{"formula": "TeO3", "sg": "R-3c", "xc": "PBEsol", "volume [Å³/atom]": 11.7, "observed": "volume = 11.27 Å³/atom (diffraction)"}